Calculated properties

## cubic Zn7Sn [Fm-3m, no. 225]
r²SCAN results
computed Eg: 0.00 eV

## C12H4F4Cl2Se2 [P-1], -0.5% uniaxial strain along [010]
PET-MAD-S 1.6+D3(BJ) (machine-learned potential) results
cell volume per atom: 13.4 Å3/atom

## ZrMo6P4 [P-6m2]
SevenNet-0 (machine-learned potential) results
bulk modulus B: 223 GPa

## orthorhombic MgLaNO [Pca21, no. 29]
OFR2 results
cell volume per atom: 15.4 Å3/atom

## orthorhombic InGaPSb [P2221, no. 17], biaxially strained by +2% in the (001) plane
PBEsol results
cell volume per atom: 27.3 Å3/atom

## hexagonal Hf3Zr3RuBi2 [P-62m, no. 189]
SevenNet-l3i5 (machine-learned potential) results
single-crystal elastic constant C44: 35.78 GPa
Poisson's ratio (Hill): 0.409
polycrystalline P-wave velocity: 3.516 km/s
vt (polycrystal): 1.380 km/s
Debye temperature (elastic): 164.9 K

## tetragonal YAlO2S [P4mm, no. 99]
PBEsol results
computed Eg: 3.41 eV

## hexagonal CrC2 [P6/mmm, no. 191], in the CrB2 lattice
OFR2 results
net magnetization: 0.79 Bohr magnetons per atom

## tetragonal AgCd2AlTe4 [I-42m, no. 121]
HSE06 results
lattice parameter a: 6.473 angstrom
c-axis lattice parameter: 12.61 angstrom
mass density: 5.468 g/cc
nearest-neighbor distance averaged over all atoms: 2.706 angstrom

## monoclinic SrCF [C2/m, no. 12], -4.5% biaxial strain in (001), no Poisson relaxation
HSE06 results
computed Eg^dir: 5.103 eV
E_strained − E_unstrained: 34.37 meV/atom
average in-plane stress (σxx + σyy)/2 (tensile > 0): -7.379 GPa

## orthorhombic NaTaO3 [Pnma, no. 62], at p = 3 GPa
PBEsol0 results
computed Eg: 4.54 eV
experiment: NaTaO3 (perovskite, Pnma) at ambient pressure: band gap 4.0 eV (powder, diffuse reflectance)

## trigonal Sn4SSe6Te [P3m1, no. 156]
r2SCAN+D3(BJ) results
single-crystal elastic constant C33: 28.34 GPa
single-crystal elastic constant C44: 8.57 GPa
Poisson's ratio (Hill): 0.265

## BaTa4O6 [P4/mmm]
MACE-MPA-0 (machine-learned potential) results
cell volume per atom: 13.5 Å3/atom

## orthorhombic C2H4O2 [Pna21, no. 33]
HSE06+D3(BJ) results
computed Eg: 7.20 eV

## Li3N [Cmcm]
HSE06 results
photon energy at which the absorption coefficient reaches 10 μm⁻¹: 3.720 eV
reflectivity at 589 nm: 13.79 %
RI at 589 nm: 2.182
k at 589 nm: 0.000
RI at 193 nm: 1.855
k at 193 nm: 1.886
experiment: Li3N (P6/mmm): refractive index 2.12 (at 589 nm, only one index listed)

## Mn4PtNi5 [C2/m]
BEEF-vdW results
computed Eg: 0.00 eV